First-principles data

compound & symmetry & system & functional & remark & result & observed \\
\hline
A15 Mo3Sn & Pm-3n & - & LDA & - & density of states within about 0.2 eV of the Fermi level 0.611 states/eV per atom & - \\
Ac2YTl3Te6 & C2/m & - & SOGGA11-X & - & calculated band gap 3.08 eV & - \\
ZnAlBS4 & I-4 & - & AFQMC & - & cohesive energy 4.231 eV/atom & - \\
Ti4SnS5Se5 & P3m1 & - & r2SCAN+rVV10 & - & volume 21.5 Å³/atom & - \\
intermetallic Hf4PdAg & Cmmm & - & PBEsol & without LO-TO splitting & top optical phonon 168 cm-1 & - \\
KNaHfF6 & P312 & - & r²SCAN & - & mean electron mass 0.63 m_e & - \\
AlZn2SbSO5 & P1 & - & PBEsol & doubtful & static permittivity 16.3 & - \\
Nb2Ta2GeSi & P4mm & - & r²SCAN & without LO-TO splitting & top optical phonon 383 cm-1 & - \\
CdGaAsSe & R3m & on the lattice of CdInAsSe & r²SCAN & without LO-TO splitting & top optical phonon 202 cm-1 & - \\
MgYPt2Si2 & P-3m1 & - & r²SCAN & - & phonon-limited resistivity at 300 K 20.9 μΩ cm & - \\
Cu2GaBS4 & I-4 & - & PBEsol & - & bulk modulus 105 GPa & - \\
intermetallic TiAuIn2 & P4/mmm & - & PBEsol & - & elastic Debye temperature 264.0 K & - \\
intermetallic TiTaRuAl3 & Amm2 & - & HSE06 & - & lowest optical phonon at the zone centre (negative if imaginary) 96.82 cm⁻¹ & - \\
intermetallic TaRhCoZn & I-4m2 & at 20 GPa & r²SCAN & - & change in volume -7.090 % & - \\
intermetallic Ta4Nb2V & Cmmm & - & HSE06 & - & calculated band gap 0.00 eV & - \\
calcium telluride CaTe & P63/mmc & - & r²SCAN & - & volume 32.9 Å³/atom & CaTe (Fm-3m): volume = 31.93 Å³/atom (diffraction) \\
InGa3N4 & R3m & - & r²SCAN & doubtful & static permittivity 11.2 & - \\
2H-SiC & - & -1.2% uniaxial strain along [1-100] & LDA & - & volume 10.1 Å³/atom & unstrained SiC (P63mc): volume = 10.34 Å³/atom (diffraction) \\
barium nickel oxide Ba3NiO4 & I4/mmm & - & r²SCAN & doubtful & mean electron mass 0.77 m_e & - \\
TiSnTaS6 & P3m1 & - & LDA (VWN) & - & density of states within about 0.2 eV of the Fermi level 0.301 states/eV per atom & - \\
Rb2KTlCl4 & P2/m & - & PET-OMat-S (machine-learned potential) & without LO-TO splitting & top optical phonon 145 cm-1 & - \\
intermetallic Nb3WMo4 & P4/mmm & - & HISS & - & lowest optical phonon at the zone centre (negative if imaginary) 54.79 cm⁻¹ & - \\
Ta6GaSb & Pm-3 & - & HSE06 & doubtful: it includes the strain energy of another functional's geometry & energy of formation -0.19 eV/atom & - \\
SnPb3STeSe2 & Pmm2 & - & r²SCAN & - & volume 30.1 Å³/atom & - \\
Cu8Se3O & F-43m & - & HSE06 & doubtful: the cell and its end members may not have kept one structure & energy of mixing from Cu2O and Cu2Se in the Pn-3m structure 84.31 meV/atom & - \\
intermetallic SrMgAu2 & P4/mmm & - & PET-OMat-S (machine-learned potential) & without LO-TO splitting & top optical phonon 188 cm-1 & - \\
SnTaNbS5O & Cm & - & revTPSS & - & calculated band gap 0.20 eV & - \\
PbZn3Se2Te2 & Cm & - & PBEsol & - & density 7.028 g/cm³; mean distance to the nearest neighbour 2.613 Å; lattice constant a 13.27 Å; lattice constant b 3.831 Å; lattice constant c 7.617 Å; β of the conventional cell 94.83 ° & - \\
NaGeP & P3m1 & - & QSGW & - & calculated smallest direct gap 2.726 eV & - \\
TiMo3S4Te4 & P3m1 & - & r²SCAN & doubtful: it includes the strain energy of another functional's geometry & energy of formation -0.68 eV/atom & - \\
rubidium hydride RbH & P63/mmc & - & RS-DDH & - & calculated band gap 5.35 eV & RbH (Fm-3m): optical gap = 4.91 eV (at an unstated temperature, by optical transmission) \\
MoSiGe & P3212 & - & MS0 & - & energy of formation -0.20 eV/atom & - \\